First-principles data

With GGA-PBEsol, we obtain for Sc4GaC2Bi (P-6m2) a cell volume per atom of 17.6 Å^3/atom.
Calculations on monoclinic K$_{2}$PdHg$_{2}$Cl$_{8}$ (C2/m) with MACE-MPA-0 (machine-learned potential) yield a cell volume per atom of 31.0 Å^3/atom.
Calculations on CaZrO3 (R-3) with r²SCAN yield a cell volume per atom of 13.7 Å^3/atom. Experiment gives CaZrO3 (Pm-3m) a volume of 12.99 Å³/atom (diffraction).
Calculations on SiC3N4 (Pm) with GGA-PBEsol yield a cell volume per atom of 7.4 Å^3/atom.
With optPBE-vdW, we obtain for rhombohedral ordered Ta$_{0.75}$Nb$_{0.25}$S$_{2}$ (R3m) a cell volume per atom of 20.4 Å^3/atom.
With SevenNet-l3i5 (machine-learned potential), we obtain for tetragonal La$_{2}$Pt$_{3}$MnSi$_{4}$ (P$\bar{4}$m2) a cell volume per atom of 18.2 Å^3/atom.
With rVV10, we obtain for triclinic CoNi$_{3}$Pt$_{4}$Se$_{16}$ (P1) a cell volume per atom of 20.4 Å^3/atom.
Calculations on rhombohedral CdZn$_{2}$S$_{3}$ (R3m) with GGA-PBEsol yield a cell volume per atom of 20.9 Å^3/atom.